Measurements on Mo (Im-3m) find a band gap of 0 eV (a metal, no gap). When body-centered cubic Mo is calculated with HSE12, the computed band-gap energy is 0.0 eV.
We ran HISS on Ag3BiS4 (space group I-42m, tetragonal) (remark: doubtful) and found that its computed band-gap energy is 0.8 eV.
When PtS2O8 (space group C2/m) is calculated with GW (G₀W₀@HSE06), the computed band-gap energy is 5.2 eV.
We ran HSE06 on Nb3GaC2 (space group P6_3/mmc, hexagonal) and found that its computed band-gap energy is 0.0 eV.
When Pd3PtAg2S6 (space group P-3m1, trigonal) is calculated with B1WC, the computed band-gap energy is 1.2 eV.
When unstrained BeO (P63mc) is measured, the band gap is 10.5 eV. We ran HSE06 on wurtzite BeO (space group P63mc) (+3.6% uniaxial strain along [1-100], other dimensions held) and found that its computed band-gap energy is 9.1 eV.
We ran HSEsol+SOC on MgZnTe2 (space group I-42d, tetragonal) (biaxially strained by +0.5% in the (110) plane) and found that its computed band-gap energy is 2.4 eV.
We ran HSE06 on Ca2BeN2 (space group I4/mmm, tetragonal) (keeping the Sr2BeN2 lattice) and found that its computed band-gap energy is 1.6 eV.